lead nickelate (PbNiO<sub>3</sub>) (R-3) by r²SCAN+U -> total magnetic moment per atom 0.00 Bohr magnetons per atom
strontium iodide (SrI<sub>2</sub>) (Pnma) by r²SCAN+rVV10 -> V/N 45.9 A^3/atom; vs lab value: volume 42.38 Å³/atom (diffraction)
ScMg<sub>7</sub> (Im-3m) by DFT (r2SCAN) -> lowest zone-centre optical mode frequency -12 cm⁻¹, frequency of the highest optical mode at q = 0 neglecting LO–TO splitting 264 cm⁻¹
Rh2S3 (Pbcn) by DFT (r2SCAN) -> total magnetic moment per atom 0.00 Bohr magnetons per atom
Rb2SnF6 (P-3m1) by DFT (r2SCAN) -> total (electronic + ionic) dielectric constant 6.3
alpha-bismuth niobate by hybrid DFT (HSE06) -> V/N 14.0 A^3/atom; vs lab value: volume 13.83 Å³/atom (diffraction)
potassium niobate (KNbO<sub>3</sub>) (R3m) by hybrid DFT (HSE06) -> calculated minimum direct band gap 4.11 eV
CuPSe<sub>3</sub> (R-3) by DFT (r2SCAN) -> E<sub>form</sub> -0.13 eV/atom
platinum dioxide (PtO<sub>2</sub>) (C2/m) by DFT (r2SCAN) -> V/N 13.0 A^3/atom
LiSrPd (P4/nmm) by PET-OMAD, Reuss's bound at 300 K (on a structure that the potential relaxed and DFT didn't) -> MLFF Reuss bound on the bulk modulus at room temperature 30 GPa
rhombohedral aluminum carbide (R-3m) by time-dependent r²SCAN -> energy of the dominant peak in the electron energy-loss spectrum from time-dependent DFT 19.6 eV
sodium aurate (NaAuO<sub>2</sub>) (Cmcm) by DFT (r2SCAN) -> calculated density 7.13 g/cc, energy relative to competing phases 51 meV/atom, crystal binding energy relative to isolated atoms 3.40 eV/atom